First-principles data

DFT-HSE06 gives tetragonal Zn$_{2}$Pt$_{2}$Ba [I4/mmm] (1 GPa) (remark: without LO-TO splitting) a highest Γ-point phonon frequency of 169 cm-1.
HSE06+D3(BJ) predicts that CN6O [Pnma] (at 4 GPa) (remark: without LO-TO splitting) has a highest Γ-point phonon frequency of 2380 cm-1.
DFT-r2SCAN predicts that orthorhombic K$_{5}$H$_{4}$Cl [Immm] (remark: without LO-TO splitting) has a highest Γ-point phonon frequency of 735 cm-1.
HSE12s predicts that NbNiSn [F-43m] (at 4.5 GPa) (remark: without LO-TO splitting) has a highest Γ-point phonon frequency of 237 cm-1.
DFT-HSE06 predicts that Co2ZrGe2 [I4/mmm] (remark: without LO-TO splitting) has a highest Γ-point phonon frequency of 346 cm-1.
MACE-MPA-0 (machine-learned potential) predicts that triclinic Ca$_{2}$Li$_{2}$BrCl$_{5}$ [P1] (remark: without LO-TO splitting) has a highest Γ-point phonon frequency of 299 cm-1.
DFT-PBEsol predicts that tetragonal MnNiCaGe$_{2}$ [I$\bar{4}$m2] (remark: without LO-TO splitting) has a highest Γ-point phonon frequency of 291 cm-1.
DFT-PBEsol gives tetragonal InZnCa$_{4}$ [P4/mmm] (remark: without LO-TO splitting) a highest Γ-point phonon frequency of 179 cm-1.
DFT (LDA) predicts that SeTe2 [P1] (+1% biaxial strain in the (001) plane, other dimensions held) (remark: without LO-TO splitting) has a highest Γ-point phonon frequency of 160 cm-1.
DFT-PBEsol gives rhombohedral Cu$_{3}$Se$_{2}$ [R32] (remark: without LO-TO splitting) a highest Γ-point phonon frequency of 217 cm-1.
DFT-PBEsol predicts that rhombohedral Sn$_{2}$La$_{2}$Te [R$\bar{3}$m] (remark: without LO-TO splitting) has a highest Γ-point phonon frequency of 167 cm-1.
SevenNet-l3i5 (machine-learned potential) gives hexagonal InTi$_{5}$ [P$\bar{6}$2m] ((0001)-plane biaxial strain: +1%, cell clamped out of plane) (remark: without LO-TO splitting) a highest Γ-point phonon frequency of 186 cm-1.
PET-OMAD-S (machine-learned potential) gives rhombohedral In$_{4}$NP$_{3}$ [R3m] (+3% biaxial strain parallel to (0001)) (remark: without LO-TO splitting) a highest Γ-point phonon frequency of 499 cm-1.
DFT-PBEsol predicts that tetragonal Al$_{2}$GaInN$_{4}$ [P$\bar{4}$2m] (+1.6% biaxial strain parallel to (110)) (remark: without LO-TO splitting) has a highest Γ-point phonon frequency of 651 cm-1.
DFT-r2SCAN predicts that CaZnP [C2/m] (remark: without LO-TO splitting) has a highest Γ-point phonon frequency of 288 cm-1.
MACE-MPA-0 (machine-learned potential) gives tetragonal Ni$_{4}$Nb [I4/m] (remark: without LO-TO splitting) a highest Γ-point phonon frequency of 220 cm-1.
PET-OMat-S (machine-learned potential) gives tetragonal GaMnGe [P4/nmm] (remark: without LO-TO splitting) a highest Γ-point phonon frequency of 261 cm-1.
N12 predicts that monoclinic Ga$_{3}$InAs$_{3}$N [Pm] (remark: without LO-TO splitting) has a highest Γ-point phonon frequency of 558 cm-1.
DFT-r2SCAN gives NiAlCu2 [I-4m2] (remark: without LO-TO splitting) a highest Γ-point phonon frequency of 317 cm-1.
DFT-PBEsol predicts that hexagonal NiLi$_{5}$ [P$\bar{6}$2m] (remark: without LO-TO splitting) has a highest Γ-point phonon frequency of 436 cm-1.
PET-OMat-S+D3(BJ) (machine-learned potential) predicts that orthorhombic InSbS$_{3}$ [Cmc2$_{1}$] (-2.4% uniaxial strain parallel to [010]) (remark: without LO-TO splitting) has a highest Γ-point phonon frequency of 316 cm-1.
DFT-PBEsol gives tetragonal NiRhCaSi$_{2}$ [I$\bar{4}$m2] (-1.2% uniaxial strain parallel to [110]) (remark: without LO-TO splitting) a highest Γ-point phonon frequency of 396 cm-1.
DFT-PBEsol predicts that orthorhombic W$_{7}$Cr$_{2}$V$_{3}$ [Immm] (+3.6% biaxial strain parallel to (100)) (remark: without LO-TO splitting) has a highest Γ-point phonon frequency of 296 cm-1.
DFT-r2SCAN predicts that CaMgSe2 [R-3m] (remark: without LO-TO splitting) has a highest Γ-point phonon frequency of 290 cm-1.
SG4 predicts that orthorhombic ZrKF$_{5}$ [Immm] (remark: without LO-TO splitting) has a highest Γ-point phonon frequency of 590 cm-1.
DFT-PBEsol gives cubic ceria (shear strain of +3% between the [001] and [110] directions) (remark: without LO-TO splitting) a highest Γ-point phonon frequency of 436 cm-1. In the lab, unstrained CeO2 (fluorite, Fm-3m) shows a highest zone-centre phonon of 465 cm⁻¹.
DFT-PBEsol predicts that Cs2ZrBr5I [I4mm] (+1.6% biaxial strain in the (100) plane) (remark: without LO-TO splitting) has a highest Γ-point phonon frequency of 226 cm-1.
HISS predicts that tetragonal CuNiTiSi$_{2}$ [I$\bar{4}$m2] (same cell size and shape as ZrNiCuSi$_{2}$) (remark: without LO-TO splitting) has a highest Γ-point phonon frequency of 544 cm-1.
DFT-PBEsol gives trigonal IrKTe$_{2}$ [P$\bar{3}$m1] (remark: without LO-TO splitting) a highest Γ-point phonon frequency of 185 cm-1.
DFT-PBEsol predicts that Rb2CuBi [Cmcm] (remark: without LO-TO splitting) has a highest Γ-point phonon frequency of 219 cm-1.
DFT-PBEsol predicts that tetragonal ZnMgO$_{2}$ [I4$_{1}$/amd] (remark: without LO-TO splitting) has a highest Γ-point phonon frequency of 493 cm-1.
PET-OMAD-S (machine-learned potential) gives hexagonal Ru$_{3}$Pt$_{3}$GeSi$_{2}$ [P$\bar{6}$2m] (remark: without LO-TO splitting) a highest Γ-point phonon frequency of 441 cm-1.